Formula	Space group	Case	lab value	Method	Remark	Result
TaHf2S2Se4	Cm	-	-	HSE06+D3(BJ)	-	N(E) within ~0.2 eV of E_F 0.309 states/eV per atom
Rb4NaAgLi2Te4	I-42m, no. 121	-	-	DFT-PBEsol	-	elastic stiffness c33 30.12 GPa; elastic stiffness c44 8.52 GPa; Poisson's ratio (Voigt–Reuss–Hill average) 0.283; longitudinal sound velocity v_l (polycrystalline) 2.845 km s⁻¹; transverse elastic wave velocity in the polycrystal 1.566 km s⁻¹; θ_D^el 162.4 K
cinnabar CdTe	-	-	CdTe (F-43m): volume = 34.01 Å³/atom (diffraction)	DFT-PBEsol	-	cell volume per atom 30 Å^3/atom
Fe7SnAl4	P-3m1, no. 164	-	-	DFT-PBEsol	-	N(E) within ~0.4 eV of E_F 0.808 states/eV per atom; spin polarization near the Fermi level -15.29 %; largest local magnetic moment (spin contribution) 2.242 μB
Ti3Mo2Al	P4/mmm, no. 123	P = 12 GPa	-	DFT (LDA)	-	N(E) within ~0.2 eV of E_F 0.984 states/eV per atom
calcite-type InBO3	R-3c, no. 167	-1% [1-100] uniaxial strain	-	DFT-PBEsol	-	m_e* 0.44 mₑ
C10H14O4Pt	P-1, no. 2	-	-	mBJ	doubtful	m_e* 5.30 mₑ
TiCoAl	P-62m, no. 189	-	-	DFT-PBEsol	-	net spin moment 0.0 μ_B/atom
LaRu4Sb12	Im-3, no. 204	-	-	DFT-PBEsol	-	formation energy per atom -0.4 eV/atom
MoSbF6	R-3, no. 148	-	-	HSE03	-	largest local magnetic moment (spin contribution) 2.625 μB
Ta2MnPd9	I4/mmm	I4/mmm order with 67% unlike pairs	-	DFT-PBEsol	not the ground state	formation energy per atom -0.4 eV/atom
Mn7Pd9	I4/mmm, no. 139	-	-	DFT-r2SCAN	not the ground state	N(E) within ~0.4 eV of E_F 0.317 states/eV per atom; spin polarization near the Fermi level -20.15 %; largest local magnetic moment (spin contribution) 4.185 μB